First-principles data

At the DFT-r2SCAN level, In5Al3P3Sb5 (space group #6) shows a volumetric mass density of 4.826 g/cm^3, a mean NN distance of 2.576 Å, an a-axis lattice constant of 7.530 Å, a cell parameter along the b axis of 4.355 Å, a c-axis length of 14.45 Å and a ∠(a, c) of the conventional cell of 99.85 degrees.

At the DFT-r2SCAN level, rocksalt AlN shows a theoretical VBM–CBM gap of 5.56 eV. Measurements on AlN (hexagonal) find a band gap of 6.2 eV (300 K, direct).

At the DFT (LDA) level, carbon on the nitrogen site (4-fold site) in HgTiN2 (space group #156) (substituted fraction x = 1/18) (remark: doubtful: it includes the strain energy of another functional's geometry) shows a substitution energy of 4.02 eV.

At the rVV10 level, phosphorus on the tellurium site (next to 3 Sb) in InSbSTe2 (space group #160) (substituted fraction x = 1/14) shows a substitution energy of 0.74 eV.

According to PET-MAD-S 1.6 (machine-learned potential), a sheet of BiSb3Ta4Se16 has an alloy formation energy referenced to the corresponding SbTaSe4 and BiTaSe4 sheets of 0.644 meV atom⁻¹.

According to PET-OMat-S (machine-learned potential), Ag3PtAu2 (space group #5) has a formation energy per atom of -0.05 eV/atom.

At the DFT-PBEsol level, FeB-type LaSi (space group Pnma) shows a DOS within ~0.4 eV of E_F of 0.809 states/eV per atom.

According to rSCAN, HfZrVTiO8 (space group #35) has a total magnetic moment per atom of 0.08 μB per atom.

According to DFT-PBE, Mo2SbS2 (space group P21/m) has a formation energy per atom of -0.55 eV/atom.

According to PBE+D3(BJ), InGaSSe (space group #160) has a m_h* (harmonic average over directions) of 0.229 mₑ, a polycrystalline shear modulus in the Voigt-Reuss-Hill approximation of 18.43 GPa, a VRH Young's modulus of 46.02 GPa, an elastic modulus C11 of 83.48 GPa and an elastic modulus C12 of 24.04 GPa.

At the PBE+D3(BJ) level, VOCl (space group Pmmn) shows a theoretical VBM–CBM gap of 0.00 eV. When it is measured, the band gap is 2.0 eV.

At the r2SCAN+rVV10 level, the (110) face of ZrSiO4 (space group #141) (9.4 Å thick film) shows a theoretical VBM–CBM gap of 4.71 eV. Experimentally, bulk ZrSiO4 (body-centred tetragonal, I41/amd) has a band gap of 6.5 eV (approximate experimental value).

At the r2SCAN+rVV10 level, WMoS2Se2 (space group #6) shows a theoretical lowest direct band-gap energy E_dir of 1.612 eV. Measurements on WMoS2Se2 (alloy, P63/mmc) find an optical gap of 1.74 eV (nanostructure, UV-Vis absorbance).

At the DFT-PBE level, a free-standing 2D crystal of HfSnSe4 (remark: doubtful: it includes the strain energy of another functional's geometry) shows an alloy formation energy referenced to the corresponding SnSe2 and HfSe2 sheets of 49.62 meV atom⁻¹.

At the DFT (LDA) level, the (111) surface of Au (space group Im-3m) (3.7 Å film) shows a DOS within ~0.2 eV of E_F of 0.387 states/eV per atom.

According to optB88-vdW, N substituting for C in rock-salt TaC (space group Fm-3m) (1 in 16) has a DOS within ~0.4 eV of E_F of 0.306 states/eV per atom.

According to HSE06@PBE, the (110) face of ordered Ge0.5Si0.5O2 (space group #109) (6.5 Å thick film) has an electron affinity of 5.14 eV.

At the DFT-r2SCAN level, a neutral vacant phosphorus site in ZnSnAsP (space group #9) (32-atom supercell, referenced to the pure elements) shows a defect formation energy of 1.87 eV.

According to PBE+D3(BJ), a sheet of β-InSe (space group P63/mmc) (3 layers) has a mean NN distance of 2.663 Å, a vertical height h between the lowest and highest atoms of 22.13 Å and a mean interlayer d-spacing of 8.373 Å.

According to MACE-MPA-0 (machine-learned potential), MgZn5S2Se3Te (space group Pm) has a polycrystalline shear modulus in the Voigt-Reuss-Hill approximation of 21.90 GPa, a VRH Young's modulus of 57.49 GPa, a maximum zone-centre phonon frequency ω_max of the modelled cell of 333.0 1/cm, a formation energy referenced to the Pm phases of Zn6S2Se3Te and Mg6S2Se3Te of 16.52 meV atom⁻¹, a ν_H of 0.312 and a polycrystalline longitudinal sound velocity of 4.227 km s⁻¹.

According to DFT-PBE, the (11-20) face of Sc2CSe (space group #160) (7.6 Å thick film) has a theoretical VBM–CBM gap of 0.98 eV.

At the SCAN level, a neutral C interstitial in Re2AlB2 (space group Cmmm) (25-atom cell) shows a DOS within ~0.4 eV of E_F of 0.319 states/eV per atom.

According to PBE+D3(BJ), a free-standing 2D crystal of AsP (space group #5) (N = 3 layers) has an electron affinity of 4.24 eV.

According to DFT-PBEsol, gallium on the aluminum site (site 2 of 3) in Hf8Al3Ge (space group #89) (substituted fraction x = 1/6) has a DOS within ~0.4 eV of E_F of 0.831 states/eV per atom.